First-principles data

* ordered Ga$_{0.5}$Al$_{0.5}$As in P1, Cm ordered phase: DFT-PBEsol (remark: doubtful: it relaxed to a cell whose proportions differ from the given one's by over 8%) volume per atom 22.8 A^3/atom
* SnO$_{2}$ in P3$_{2}$21: DFT-PBE (remark: doubtful) orientationally averaged effective hole mass (harmonic average) 7.090 m0
* Ag$_{5}$CuGe$_{2}$ in Pmm2, constrained to the Ag$_{5}$CuSn$_{2}$ lattice: DFT-PBE average DOS within approximately ±0.2 eV of the Fermi level 0.281 states/eV per atom
* Ba$_{2}$ZrSnO$_{6}$ in P4/mmm: DFT-PBE electron band mass 0.39 m0
* MnP-type FeAs in Pnma: DFT-PBEsol unit-cell edge length a 5.383 Å, b-axis length 3.219 Å, c-axis lattice parameter 5.961 Å, density ρ 8.410 g cm⁻³, ⟨d$_{NN}$⟩ 2.304 Å, shortest Fe nearest-neighbour distance 2.304 Å [lab value: a = 5.442, b = 3.373, c = 6.028 Å (orthorhombic MnP-type, 300 K, Pnma setting, diffraction, on the paper's own axes), density 7.85 g/cm³ (300 K)]
* Al2ScN3 in P3m1, +1.5% uniaxial strain along [1-100]: PET-MAD-S 1.6 (machine-learned potential) volume per atom 11.8 A^3/atom
* Ge$_{3}$N$_{4}$ in I$\bar{4}$3d: DFT-PBEsol unit-cell edge length a 6.808 Å, density ρ 5.766 g cm⁻³, ⟨d$_{NN}$⟩ 1.848 Å, shortest Ge nearest-neighbour distance 1.848 Å, first-shell Ge bond distance (max.) 1.848 Å [lab value: Ge3N4 (phase not stated): density 5.25 g/cm³ (300 K)]
* SnSSe in Cm: PBE+D3(BJ) (remark: doubtful) orientationally averaged effective hole mass (harmonic average) 0.733 m0
* hexagonal Ni$_{2}$In in P6$_{3}$/mmc: revPBE (remark: doubtful) average DOS within approximately ±0.2 eV of the Fermi level 0.677 states/eV per atom
* fluorite-type CoSi$_{2}$ in Fm$\bar{3}$m, under uniaxial strain of +2% in the [111] direction: GFN1-xTB (tight binding) (remark: without LO-TO splitting) top zone-centre optical mode 333 cm^-1
* Na$_{4}$IrO$_{4}$ in I4/m: DFT-PBE calculated bandgap 0.44 eV
* YLuSi$_{2}$O$_{7}$ in C2, (001) plane strained biaxially by +0.8%: DFT (LDA) calculated bandgap 4.44 eV
* HfAuAl in F-43m: optB88-vdW volume per atom 20.5 A^3/atom
* WNb3 in R-3m: DFT-PBE average DOS within approximately ±0.2 eV of the Fermi level 1.137 states/eV per atom, mean Fermi speed 5.519 10⁵ m/s
* ordered Sc$_{0.8}$Ga$_{0.2}$N in R$\bar{3}$m: DFT-PBE electron band mass 0.32 m0
* GeSSe, two-dimensional (2D) nanosheet, constrained to the SnSSe lattice: HSEsol calculated direct band gap 1.456 eV